DFT results

NbHf2C2N (I4mm, tetragonal) (lattice parameters set to Hf2ZrC2N values) was studied in r2SCAN meta-GGA, where its ρλ product along [001] equals 18.77 10⁻¹⁶ Ω m².

Within PET-MAD-S 1.6+D3(BJ) (machine-learned potential), Be4HgS5 (I-4m2, tetragonal) is found to have a volume of 16.1 Å³/atom.

YTeF (P6_3mc, hexagonal) was studied in r2SCAN meta-GGA, where its conduction-band effective mass equals 1.17 m_0.

Al4GaN2As3 (R3m, rhombohedral) (-0.75% isotropic strain within the (0001) plane) was studied in r²SCAN+SOC, where its electronic DOS in a window of about ±0.2 eV centered on the Fermi energy equals 0.041 states/eV per atom, its E_strain equals 1.270 meV atom⁻¹ and its mean biaxial stress (tension positive) equals -1.534 GPa.

Within PET-OMAD-S (machine-learned potential), Cd2HgZnTe4 (Pmm2) is found to have a volume of 32.7 Å³/atom.

Mn4Pd4BiSb3 (P-43m) was studied in PBEsol+DMFT, where its largest long-lived d-shell local moment in the paramagnetic state equals 3.995 μB and its maximum equal-time d-shell moment equals 4.080 μB.

Within r2SCAN meta-GGA, Zn3Be3Se5Te (P3m1) is found to have a ρ of 4.947 g/cm^3, an average nearest-neighbor distance ⟨d_NN⟩ of 2.314 angstrom, an a-axis lattice constant of 3.892 angstrom, a lattice parameter c of 19.08 angstrom and an average nearest-neighbor distance at the 4-coordinate Be site of 2.331 angstrom.

Within LDA+U, MgAgEu2 (Amm2, orthorhombic) is found to have an electronic DOS in a window of about ±0.2 eV centered on the Fermi energy of 0.755 states/eV per atom, an average Fermi velocity of 3.700 10⁵ m/s, an electron spin polarization in an energy window around E_F of 11.18 % and a largest local spin magnetic moment μ_spin of 6.811 μB.

CuK5O4 (C2/m, monoclinic) was studied in r²SCAN-L, where its volume equals 19.2 Å³/atom.

CuPdLa2 (P4/mmm, tetragonal) was studied in HSE06 hybrid DFT, where its formation enthalpy equals -0.51 eV per atom.

Within r2SCAN meta-GGA, ordered Ba5Mg0.5Cd0.5 (I4/mmm, tetragonal) is found to have an incompressibility of 10 GPa.

Within PET-OMat-S (machine-learned potential), PtHfSi (P6_3mc, hexagonal) is found to have a volume of 17.0 Å³/atom. As measured, PtHfSi (Pnma) has a volume of 15.91 Å³/atom (diffraction).

PdPtNi2GeSi (P4mm) was studied in SG4, where its elastic stiffness coefficient c33 equals 361.5 GPa, its elastic stiffness coefficient c44 equals 65.05 GPa, its Voigt-Reuss-Hill Poisson ratio ν_VRH equals 0.356, its longitudinal wave velocity of the polycrystalline aggregate equals 5.206 km s⁻¹, its transverse elastic wave velocity in the polycrystal equals 2.462 km s⁻¹ and its Debye temperature Θ_D from the average sound velocity equals 351.8 K.

copper germanium telluride (Imm2, orthorhombic) ((010)-plane biaxial strain: +2%, cell clamped out of plane) was studied in r²SCAN+SOC, where its theoretical band gap E_g equals 0.00 eV.

Within MACE-MPA-0 (machine-learned potential), GaAl2Ag3Sc3Li3 (Imm2, orthorhombic) is found to have a formation enthalpy of -0.31 eV per atom.

Within SevenNet-l3i5 (machine-learned potential), ZrSrSi2O7 (C2, monoclinic) is found to have an incompressibility of 131 GPa.

PbSrNa2I6 (R3, rhombohedral) was studied in GGA-PBEsol, where its directionally averaged hole effective mass (harmonic mean) equals 1.618 m_0, its isotropic shear modulus μ (Hill approximation) equals 5.02 GPa, its modulus of elasticity (Hill average) equals 13.62 GPa, its elastic stiffness coefficient c11 equals 21.12 GPa and its elastic stiffness coefficient c12 equals 12.31 GPa.

Within mBEEF, Si2CGe (I-42d, tetragonal) (remark: doubtful: it includes the strain energy of another functional's geometry) is found to have a formation enthalpy of 0.11 eV per atom.

ordered CdS0.25Te0.75 (Cm, monoclinic) was studied in r2SCAN meta-GGA, where its theoretical minimum direct band gap equals 0.863 eV.

CsP3 (I4/mcm, tetragonal) was studied in DFT-LDA, where its theoretical band gap E_g equals 0.90 eV.

Within AM05+SOC, Zr2HfLi3Se6 (P-31m, trigonal) (remark: doubtful: it includes the strain energy of another functional's geometry) is found to have a formation enthalpy of -1.34 eV per atom.

Within r2SCAN meta-GGA, Zn3K6O (C2/m, monoclinic) (lattice parameters set to K6Hg3O values) is found to have an electronic DOS in a window of about ±0.2 eV centered on the Fermi energy of 0.426 states/eV per atom.

Within r2SCAN meta-GGA, Sn4NiPd (R-3m, rhombohedral) (lattice parameters set to CoNiSn4 values) (remark: without LO-TO splitting) is found to have a highest phonon wavenumber at q = 0 (without LO–TO splitting) of 206 cm⁻¹.

half-Heusler CoMnTe (uniaxially strained by +3% along [111]) was studied in rMS-RPBEl, where its electronic DOS in a window of about ±0.2 eV centered on the Fermi energy equals 0.435 states/eV per atom, its average Fermi velocity equals 4.496 10⁵ m/s, its electron spin polarization in an energy window around E_F equals 98.44 %, its largest local spin magnetic moment μ_spin equals 3.754 μB, its E_strain equals 5.556 meV atom⁻¹ and its uniaxial stress (tension positive) equals 3.689 GPa.